Formula  Symmetry  Case  Method  Remark  Result  measured
orthorhombic SnSi4CGe4  Imm2, no. 44  -  PBE  -  DOS near EF (about ±0.2 eV) 0.112 states/eV per atom  -
calcite-type AlBO3  R-3c, no. 167  -  r2SCAN+rVV10  -  formation energy -3.02 eV/atom  -
tetragonal FeNi2  I4/mmm, no. 139  -  MEAM (force field)  -  C44 82.55 GPa  -
Mo3InTe3  P63/m  -  r2SCAN  -  mean atomic volume 26.3 Å^3/atom  -
trigonal PtNiAl3  P3m1, no. 156  uniaxial [1-100] strain of +1.6%, laterally clamped  MACE-MPA-0 (machine-learned potential)  -  energy relative to the unstrained structure 2.633 meV/atom; axial stress under uniaxial loading (tensile positive) 3.419 GPa  -
rhombohedral MgPb  R-3m, no. 166  -  PET-OMAD-S (machine-learned potential)  -  formation energy -0.07 eV/atom  -
Mo4SSe5Te2  P3m1  P3m1 order with 12% unlike pairs  PBEsol  doubtful: it includes the strain energy of another functional's geometry  formation energy -0.62 eV/atom  -
rhombohedral GaSbP6  R3m, no. 160  +2% equibiaxial strain in (0001), other strain components zero  LDA  -  DOS near EF (about ±0.2 eV) 0.194 states/eV per atom  -
monoclinic GaAl2BP4  Cm, no. 8  -  LDA  doubtful: it includes the strain energy of another functional's geometry  formation energy -0.20 eV/atom  -
WSe2  -  sheet, on the lattice of WS2  PBE0@PBE  -  calculated smallest direct gap 3.431 eV  -
trigonal In2Ga2SSe3  P3m1, no. 156  -  PET-OMat-S+D3(BJ) (machine-learned potential)  -  formation energy -0.52 eV/atom  -
trigonal Ta4RuS8  P-3m1, no. 164  +1.5% equibiaxial strain in (0001)  PBE+D3(BJ)  -  cell length a 3.374 angstrom; unit-cell edge length c 23.38 angstrom; density 7.792 g/cm³; average distance from each atom to its closest neighbor 2.460 angstrom; d_min(Ru–first shell) 2.386 angstrom; maximum first-shell bond length around ruthenium 2.386 angstrom  -
Ga6AlAs3Sb4  R3m  -  PET-OMat-S (machine-learned potential)  -  minimum optical phonon frequency ω_min at the Γ point (imaginary modes negative) 27.41 cm⁻¹  -
cubic Hf3NbC4  Pm-3m, no. 221  -  r2SCAN  -  formation energy -1.04 eV/atom  -
Fe4PtNi3  P4/mmm  +6.75% shear strain between [001] and [110]  PET-OMat-S (machine-learned potential)  -  energy relative to the unstrained structure 20.30 meV/atom; shear stress 8.004 GPa  -
tetragonal LaNaTi2O6  P4/mmm, no. 123  -  PBE  -  C33 309.4 GPa; C44 81.80 GPa  -
trigonal HfTa3C2As2  P3m1, no. 156  -  MACE-MPA-0 (machine-learned potential)  -  formation energy -0.39 eV/atom  -
monoclinic ordered Sc0.5Al0.5N  C2/m, no. 12  -  PBE  -  formation energy -1.45 eV/atom  -
monoclinic GaAlO3  Cm, no. 8  -  PBEsol  -  cell length a 12.04 angstrom; lattice parameter b 2.984 angstrom; unit-cell edge length c 5.738 angstrom; density 4.804 g/cm³; average distance from each atom to its closest neighbor 1.827 angstrom; conventional-cell β 103.9 deg  -
monoclinic ZnWO4  -  -  rVV10  -  formation energy -2.12 eV/atom  formation enthalpy = -293 kcal/mol (298 K)
monoclinic CoI2  C2/m, no. 12  -  HSE06  doubtful: the cell's symmetry or starting geometry may have kept it from a lower structure  maximum site-projected spin moment 2.586 μ_B  -
karrooite (MgTi2O5)  -  -2% equibiaxial strain in (100)  PBEsol  -  mean atomic volume 11.0 Å^3/atom  unstrained MgTi2O5 (Cmcm): volume = 11.37 Å³/atom (diffraction)
Sn2GeSe6  P-31m  +2.4% biaxial strain in the (0001) plane  LDA  -  minimum optical phonon frequency ω_min at the Γ point (imaginary modes negative) 52.41 cm⁻¹  -
Sr2GaTaO6  Fm-3m  -  rev-vdW-DF2  -  mean atomic volume 12.5 Å^3/atom  Sr2GaTaO6 (I4/m): volume = 12.27 Å³/atom (298 K, diffraction)
orthorhombic ZnGa2Se4  Ama2, no. 40  -  PBEsol  -  cell length a 7.781 angstrom; lattice parameter b 7.770 angstrom; unit-cell edge length c 10.89 angstrom; density 5.251 g/cm³; average distance from each atom to its closest neighbor 2.405 angstrom; d_min(Se–first shell) 2.366 angstrom  ZnGa2Se4 (phase not stated): density = 5.21 g/cm³ (structure assignment uncertain)
trigonal YGaN2  P3m1, no. 156  -  PBEsol  -  effective mass of electrons 0.14 m_0  -
rhombohedral ordered InP0.25As0.75  R3m, no. 160  ε_[11-20] = +2.4%, uniaxial  r2SCAN  -  energy relative to the unstrained structure 3.879 meV/atom; axial stress under uniaxial loading (tensile positive) 1.848 GPa  -
monoclinic Ga2Al2GeO8  C2/m, no. 12  ε_[001] = -1%, uniaxial  PBEsol  -  cell length a 11.92 angstrom; lattice parameter b 2.955 angstrom; unit-cell edge length c 9.194 angstrom; density 4.905 g/cm³; average distance from each atom to its closest neighbor 1.842 angstrom; d_min(Ga–first shell) 1.817 angstrom  -
chalcopyrite CuGaSe2  I-42d  at 2 GPa  SevenNet-0 (machine-learned potential)  -  mean atomic volume 21.9 Å^3/atom  CuGaSe2 (I-42d) at ambient pressure: volume = 21.76 Å³/atom (293 K, diffraction)
orthorhombic MnFePt2  Pmmm, no. 47  ε_[010] = -0.8%, uniaxial  PBE  -  DOS near EF (about ±0.4 eV) 0.637 states/eV per atom; maximum site-projected spin moment 3.573 μ_B; energy relative to the unstrained structure 0.577 meV/atom; axial stress under uniaxial loading (tensile positive) -1.375 GPa  -
hexagonal ordered GaTe0.5S0.5  P-6m2, no. 187  +1.5% equibiaxial strain in (0001)  PBE+D3(BJ)  -  cell length a 3.907 angstrom; unit-cell edge length c 15.80 angstrom; density 4.754 g/cm³; average distance from each atom to its closest neighbor 2.485 angstrom; d_min(S–first shell) 2.440 angstrom; maximum first-shell bond length around sulfur 2.440 angstrom  -
orthorhombic SnGe5  Imm2, no. 44  +2.4% equibiaxial strain in (100), other strain components zero  PBEsol  -  DOS near EF (about ±0.2 eV) 0.058 states/eV per atom; energy relative to the unstrained structure 12.46 meV/atom; mean in-plane stress (negative in compression) 3.259 GPa  -